Q: What does DFT-r2SCAN give for Ca3Zn3Ga2 (space group Cmcm)?
A: The volume is 22.1 Å³/atom.

Task: estimate the DFT-HSE06 result for Ag₈Ga₇SbO₁₆ (space group R3̄m) (nonmagnetic calculation).
Answer: volume 12.6 Å³/atom

Task: estimate the DFT-r2SCAN result for Ba2PdCu (space group Pmmn).
Answer: volume 31.7 Å³/atom

Q: What does r²SCANh give for Mg₁₅PdS₁₆ (space group Im3̄m)?
A: The volume is 17.5 Å³/atom.

Task: estimate the r²SCAN+rVV10 result for Cd₄Te₂SeS (space group I4̄2m).
Answer: volume 30.4 Å³/atom

Task: estimate the r²SCAN+rVV10 result for AcBiSe (space group I4/mmm).
Answer: volume 31.6 Å³/atom

Q: What does DFT-HSE06 give for BaSrLaBiO₆ (space group P1̄)?
A: The volume is 16.4 Å³/atom.

Q: What does DFT-PBEsol give for Hf₆BeSb₂ (space group P6̄2m)?
A: The volume is 19.9 Å³/atom.

Q: What does DFT-r2SCAN give for HfBeB (space group P6₃/mmc)?
A: The volume is 11.2 Å³/atom.

Task: estimate the DFT-HSE06 result for CoO₂ (space group I4/m).
Answer: volume 10.3 Å³/atom
In the lab, CoO2 (Cm) shows a volume of 10.12 Å³/atom (diffraction).

Task: estimate the r²SCAN+rVV10 result for Ca₄Bi₂O (space group I4/mmm).
Answer: volume 26.1 Å³/atom

Q: What does HSEsol give for PbMg₇Cd₂₄Te₃₂ (space group Fmm2)?
A: The volume is 34.1 Å³/atom.

Q: What does DFT-r2SCAN give for Ir7Zn (space group Fm-3m)?
A: The volume is 14.1 Å³/atom.

Q: What does DFT-r2SCAN give for Be2Ge2AsP3 (space group C2)?
A: The volume is 18.1 Å³/atom.

Task: estimate the r²SCAN+rVV10 result for Si₂Te (space group I4̄2m).
Answer: volume 25.9 Å³/atom

Q: What does r²SCAN+rVV10 give for In₇BSe₂₀ (space group Cm)?
A: The volume is 26.9 Å³/atom.

Q: What does r²SCAN+U give for LuWO₄ (space group Cmmm)?
A: The volume is 12.6 Å³/atom.

Q: What does DFT-r2SCAN give for HfGe2 (space group Cmcm)?
A: The volume is 17.8 Å³/atom.
Experiment gives it a volume of 18.03 Å³/atom (diffraction).

Task: estimate the r²SCAN+U result for NaFeTi₃O₈ (space group Cm).
Answer: volume 11.2 Å³/atom

Task: estimate the HSE06+D3 result for Yb₃Al₅O₁₂ garnet.
Answer: volume 10.3 Å³/atom
Experiment gives Yb3Al5O12 (Ia-3d) a volume of 10.58 Å³/atom (293 K, diffraction).

Task: estimate the DFT-r2SCAN result for ZrTi3As4 (space group P3m1).
Answer: volume 18.1 Å³/atom

Q: What does DFT-r2SCAN give for β-YF₃?
A: The volume is 12.0 Å³/atom.
Experiment gives it a volume of 11.95 Å³/atom (diffraction).

Task: estimate the DFT-r2SCAN result for SrCuSeF (space group P4/nmm).
Answer: volume 18.1 Å³/atom
Experimentally, SrCuSeF (P4/nmm) has a volume of 18.25 Å³/atom (diffraction).

Q: What does DFT-r2SCAN give for MgFe₄₈Sn₁₅ (space group Fmm2)?
A: The volume is 14.1 Å³/atom.